Computed values

| crystal | symmetry | experiment | functional | remark | result |
|---|---|---|---|---|---|
| Ni5Pt2 | C2/m | - | r²SCAN | - | largest site-resolved magnetic moment 0.89 Bohr magnetons; J<sub>s</sub> 0.65 T; absolute DOS spin polarization at E<sub>F</sub> 75 %; energy advantage of parallel spin alignment over the best alternative arrangement 60 meV per magnetic atom |
| orthorhombic Ni<sub>3</sub>O<sub>4</sub> | Cmmm | - | r²SCAN+U | - | largest site-resolved magnetic moment 1.66 Bohr magnetons; J<sub>s</sub> 0.00 T; energy advantage of parallel spin alignment over the best alternative arrangement -105 meV per magnetic atom |
| hexagonal Zr<sub>6</sub>CoAl<sub>2</sub> | P-62m | - | r²SCAN | the magnetic order is undecided | largest site-resolved magnetic moment 0.11 Bohr magnetons; J<sub>s</sub> 0.08 T; absolute DOS spin polarization at E<sub>F</sub> 12 %; energy advantage of parallel spin alignment over the best alternative arrangement 3 meV per magnetic atom |
| Pr5Ru2O12 | C2/m | - | r²SCAN+rVV10 | 4f moments left out | largest site-resolved magnetic moment 1.34 Bohr magnetons; J<sub>s</sub> 0.00 T; energy advantage of parallel spin alignment over the best alternative arrangement -23 meV per magnetic atom |
| Mn3Fe3Ga2 | Pmmm | - | r²SCAN | - | largest site-resolved magnetic moment 3.41 Bohr magnetons; J<sub>s</sub> 0.00 T; absolute DOS spin polarization at E<sub>F</sub> 0.00 %; energy advantage of parallel spin alignment over the best alternative arrangement -14 meV per magnetic atom |
| ilmenite-type MnSnO<sub>3</sub> | - | - | r²SCAN | - | largest site-resolved magnetic moment 4.16 Bohr magnetons; J<sub>s</sub> 0.00 T; energy advantage of parallel spin alignment over the best alternative arrangement -20 meV per magnetic atom |
| cubic Ti<sub>3</sub>Mn | Fm-3m | - | r²SCAN | - | largest site-resolved magnetic moment 3.39 Bohr magnetons; J<sub>s</sub> 0.22 T; absolute DOS spin polarization at E<sub>F</sub> 74 % |
| Co4GaGe3 | R3 | - | r²SCAN | - | largest site-resolved magnetic moment 0.89 Bohr magnetons; J<sub>s</sub> 0.36 T; absolute DOS spin polarization at E<sub>F</sub> 100 %; energy advantage of parallel spin alignment over the best alternative arrangement 14.9 meV per magnetic atom |
| tetragonal TbMn<sub>2</sub>Ge<sub>2</sub> | I4/mmm | ordered moment 7.8 μB (for Tb) | r²SCAN | 4f moments left out | largest site-resolved magnetic moment 3.53 Bohr magnetons; J<sub>s</sub> 0.00 T; absolute DOS spin polarization at E<sub>F</sub> 0.00 %; energy advantage of parallel spin alignment over the best alternative arrangement -59 meV per magnetic atom |
| cubic FeN | F-43m | - | r²SCAN | - | largest site-resolved magnetic moment 3.18 Bohr magnetons; J<sub>s</sub> 0.00 T; energy advantage of parallel spin alignment over the best alternative arrangement -261 meV per magnetic atom |
| monoclinic CuMn<sub>2</sub>O<sub>5</sub> | C2/c | - | r²SCAN+U | - | largest site-resolved magnetic moment 2.57 Bohr magnetons; J<sub>s</sub> 0.75 T; energy advantage of parallel spin alignment over the best alternative arrangement -52 meV per magnetic atom |
| Sm2Fe17N3 | R-3m | saturation magnetisation 1.55 T | r²SCAN | 4f moments left out | largest site-resolved magnetic moment 3.02 Bohr magnetons; J<sub>s</sub> 1.87 T; absolute DOS spin polarization at E<sub>F</sub> 8 %; energy advantage of parallel spin alignment over the best alternative arrangement 132 meV per magnetic atom |
| tetragonal Mn<sub>4</sub>Co<sub>5</sub>Ga | P4/mmm | - | r²SCAN | - | largest site-resolved magnetic moment 3.15 Bohr magnetons; J<sub>s</sub> 0.00 T; absolute DOS spin polarization at E<sub>F</sub> 0.00 %; energy advantage of parallel spin alignment over the best alternative arrangement -6 meV per magnetic atom |
| tetragonal LaScSi | I4/mmm | - | r²SCAN | - | largest site-resolved magnetic moment 0.25 Bohr magnetons; J<sub>s</sub> 0.15 T; absolute DOS spin polarization at E<sub>F</sub> 61 %; energy advantage of parallel spin alignment over the best alternative arrangement 7 meV per magnetic atom |
| cubic TiFeSb | F-43m | - | r²SCAN | - | largest site-resolved magnetic moment 2.06 Bohr magnetons; J<sub>s</sub> 0.21 T; absolute DOS spin polarization at E<sub>F</sub> 85 % |
| Mn3Co4Ge | I4/mmm | - | r²SCAN | - | largest site-resolved magnetic moment 3.09 Bohr magnetons; J<sub>s</sub> 1.65 T; absolute DOS spin polarization at E<sub>F</sub> 91.4 %; energy advantage of parallel spin alignment over the best alternative arrangement 105 meV per magnetic atom |
| Cu3MgFe2O8 | R-3m | - | r²SCAN | - | largest site-resolved magnetic moment 3.49 Bohr magnetons; J<sub>s</sub> 0.41 T; absolute DOS spin polarization at E<sub>F</sub> 100 %; energy advantage of parallel spin alignment over the best alternative arrangement -249 meV per magnetic atom |
| hexagonal Ti<sub>2</sub>Ni<sub>3</sub>Si | P6<sub>3</sub>/mmc | - | r²SCAN | - | largest site-resolved magnetic moment 0.57 Bohr magnetons; J<sub>s</sub> 0.26 T; absolute DOS spin polarization at E<sub>F</sub> 42 %; energy advantage of parallel spin alignment over the best alternative arrangement 5 meV per magnetic atom |
| monoclinic RbYMnWO<sub>6</sub> | P2<sub>1</sub> | - | r²SCAN+U | - | largest site-resolved magnetic moment 4.03 Bohr magnetons; J<sub>s</sub> 0.00 T; energy advantage of parallel spin alignment over the best alternative arrangement -4 meV per magnetic atom |
| orthorhombic NiOsO<sub>4</sub> | Cmmm | - | r²SCAN | - | largest site-resolved magnetic moment 1.43 Bohr magnetons; J<sub>s</sub> 0.18 T; absolute DOS spin polarization at E<sub>F</sub> 32 %; energy advantage of parallel spin alignment over the best alternative arrangement 28 meV per magnetic atom |
| orthorhombic ZrCoGe | Pnma | - | r²SCAN+rVV10 | - | largest site-resolved magnetic moment 1.17 Bohr magnetons; J<sub>s</sub> 0.00 T; absolute DOS spin polarization at E<sub>F</sub> 0.00 %; energy advantage of parallel spin alignment over the best alternative arrangement -10 meV per magnetic atom |
| rhombohedral La<sub>2</sub>CuFeO<sub>6</sub> | R-3 | - | r²SCAN | - | largest site-resolved magnetic moment 3.48 Bohr magnetons; J<sub>s</sub> 0.30 T; energy advantage of parallel spin alignment over the best alternative arrangement 120 meV per magnetic atom |
| hexagonal MnNiGa | - | - | r²SCAN | - | largest site-resolved magnetic moment 3.75 Bohr magnetons; J<sub>s</sub> 1.20 T; absolute DOS spin polarization at E<sub>F</sub> 3 %; energy advantage of parallel spin alignment over the best alternative arrangement 76 meV per magnetic atom |
| monoclinic Ca<sub>2</sub>RuO<sub>4</sub> | P2<sub>1</sub>/c | Ca2RuO4 (S-Pbca (insulating)): ordered moment 1.3 μB (for Ru, neutron powder diffraction) | r²SCAN | - | largest site-resolved magnetic moment 1.12 Bohr magnetons; J<sub>s</sub> 0.27 T; absolute DOS spin polarization at E<sub>F</sub> 100 %; energy advantage of parallel spin alignment over the best alternative arrangement 6 meV per magnetic atom |
| monoclinic Ca<sub>2</sub>NiIrO<sub>6</sub> | P2<sub>1</sub>/c | - | r²SCAN | - | largest site-resolved magnetic moment 1.56 Bohr magnetons; J<sub>s</sub> 0.00 T; energy advantage of parallel spin alignment over the best alternative arrangement -60 meV per magnetic atom |
| triclinic Fe<sub>3</sub>Al<sub>3</sub>Ge<sub>2</sub> | P-1 | - | r²SCAN | - | largest site-resolved magnetic moment 1.94 Bohr magnetons; J<sub>s</sub> 0.00 T; absolute DOS spin polarization at E<sub>F</sub> 0.00 % |
| RbMnF4 | P21/c | ordered moment 2.97 μB (for Mn, 1.5 K, neutron powder diffraction) | r²SCAN+U | the magnetic order is undecided | largest site-resolved magnetic moment 3.27 Bohr magnetons; J<sub>s</sub> 0.51 T; energy advantage of parallel spin alignment over the best alternative arrangement 0.0 meV per magnetic atom |
| orthorhombic SrV<sub>3</sub>O<sub>7</sub> | Pmmn | - | HSE06 | - | largest site-resolved magnetic moment 0.69 Bohr magnetons; J<sub>s</sub> 0.00 T; energy advantage of parallel spin alignment over the best alternative arrangement -7 meV per magnetic atom |
| BaLa2Co | P-3m1 | - | r²SCAN | the magnetic order is undecided | largest site-resolved magnetic moment 0.22 Bohr magnetons; J<sub>s</sub> 0.04 T; absolute DOS spin polarization at E<sub>F</sub> 2 %; energy advantage of parallel spin alignment over the best alternative arrangement 6 meV per magnetic atom |
| rhombohedral BiFeO3 | R3c | ordered moment 3.75 μB (R3c, for Fe); BiFeO3 (R3c): saturation magnetisation 0.0013 T (298 K, approximate, epitaxial film of an antiferromagnet) | HSE06 | - | largest site-resolved magnetic moment 3.93 Bohr magnetons; J<sub>s</sub> 0.00 T; energy advantage of parallel spin alignment over the best alternative arrangement -188 meV per magnetic atom |
| B2 FeCo | - | ordered moment 3.05 μB (ordered CsCl type, for Fe, approximate), saturation magnetisation 2.433 T (wairauite) | OFR2 | - | largest site-resolved magnetic moment 2.88 Bohr magnetons; J<sub>s</sub> 2.41 T; absolute DOS spin polarization at E<sub>F</sub> 54 %; energy advantage of parallel spin alignment over the best alternative arrangement 240 meV per magnetic atom |
| ScNb2O6 | P42/mnm | - | r²SCAN | - | largest site-resolved magnetic moment 0.19 Bohr magnetons; J<sub>s</sub> 0.00 T; absolute DOS spin polarization at E<sub>F</sub> 0.00 %; energy advantage of parallel spin alignment over the best alternative arrangement -12 meV per magnetic atom |